crystal, symmetry, case, method, remark, result, expt.
TiGeO4, #12, "(100) facet, 9.3 Å thick", r2SCAN+D3(BJ), -, surface energy 1.48 J/m2, -
InGaS2, #15, -, WC, -, theoretical smallest direct gap 0.395 eV, -
InSbSSe2, -, "neutral Se-on-In antisite in a sheet, 35-atom cell", r2SCAN+D3(BJ), -, net spin moment of the cell 1 μB; largest spin moment on one atom 0.221 μB, -
Sb4As2TeS3, #8, -, r2SCAN+D4, doubtful: it includes the strain energy of another functional's geometry, formation energy -0.20 eV/atom, -
ScAu8Ga2, C2/m, -, DFT-PBEsol, -, lattice constant a 14.89 Å; lattice constant b 3.879 Å; lattice constant c 6.754 Å; density 15.61 g/cm³; mean distance to the nearest neighbour 2.764 Å; β of the conventional cell 106.3 °, -
MoRu3Ni2, Amm2, "(010) surface, 4.0 Å film", DFT-PBEsol, -, surface energy 3.13 J/m2, -
B2 RuSi, -, "Na atom occupying a Si lattice site, substitution level 1/16", HSE12s, doubtful, density of states within about 0.4 eV of the Fermi level 0.155 states/eV per atom, -
MgAg2GaF7 weberite, -, -, DFT-HSE06, -, lattice constant a 7.309 Å; lattice constant b 10.28 Å; lattice constant c 7.770 Å, "a = 7.257, b = 10.21, c = 7.664 Å (powder, on the paper's own axes)"
Pt3Pd7, #12, -, PET-OMat-S (machine-learned potential), -, formation energy -0.04 eV/atom, -
Mg2NbN3, #15, -, DFT-PBEsol, -, mean electron effective mass 0.59 m_e, -
CdSiP2, #122, "Zn atom occupying a Si lattice site, substitution level 1/8", DFT-PBEsol, -, substitution energy 1.76 eV, -
SrAg4Ge2, #65, -, DFT-PBEsol, -, volume 19.7 Å³/atom, -
Zr2TiAl, Fm-3m, -, PBEsol+DMFT, -, largest lasting moment of a d shell in the paramagnet 1.222 μB; largest instantaneous moment of a d shell 1.937 μB, -
Sc5PtIn4, #123, "(110) facet, 9.2 Å thick", SG4, -, density of states within about 0.2 eV of the Fermi level 0.808 states/eV per atom, -
K2Ag2ZrTe4, #21, -, revTPSS, -, theoretical band gap 1.33 eV, -
ZnFePO5, #2, "neutral Fe vacancy defect (site 1 of 2), supercell size: 32 atoms", DFT-r2SCAN, -, net spin moment of the cell 4 μB; largest spin moment on one atom 3.279 μB, -
Ni3Ti-type TiPd3, -, "Sb atom occupying a Ti lattice site (site 2 of 2), substitution level 1/12", DFT-r2SCAN, -, density of states within about 0.4 eV of the Fermi level 0.413 states/eV per atom, -
Mg2AgInSe4, #8, "Pb atom occupying an Ag lattice site, substitution level 1/4", optPBE-vdW, doubtful: it includes the strain energy of another functional's geometry, substitution energy 0.46 eV, -
Y4ZnN3, P63/mmc, "neutral Y vacancy (6-fold site), 48-atom cell", BEEF-vdW, -, density of states within about 0.4 eV of the Fermi level 0.429 states/eV per atom, -
1T-TiS2, -, "Br atom occupying a S lattice site, 5.56% Br substitution", r2SCAN+rVV10, -, theoretical widest gap near the Fermi level 0.379 eV; theoretical gap between filled and empty levels 0.000 eV, "undoped TiS2 (C6 (CdI2 type), P-3m1): optical gap 0.7 eV (298 K, near-stoichiometric, slightly Ti-rich)"
Zn2CrAl3O8, #166, "Mn atom occupying a Cr lattice site, substitution level 1/4", DFT-r2SCAN, -, net spin moment of the cell 13 μB; largest spin moment on one atom 3.479 μB, -
TiSe2, #194, "ultrathin sheet, 3 layers thick", r2SCAN+rVV10, -, density of states within about 0.2 eV of the Fermi level 0.339 states/eV per atom, -
Mg4In4Sn, #139, "neutral Mg self-interstitial, 27-atom supercell, referenced to the pure elements", DFT-r2SCAN, -, formation energy 1.95 eV, -
SrMgH4, #36, "(010) facet, 13.3 Å thick", sX-LDA, doubtful: it includes the strain energy of another functional's geometry, surface energy 0.43 J/m2, -